crystal, method, computed smallest direct gap [eV], observed
alpha-quartz silicon(IV) oxide, PW91, 6.099, "SiO2 (P42/mnm): optical gap = 8.75 eV (single crystal, 290 K, optical absorption threshold)"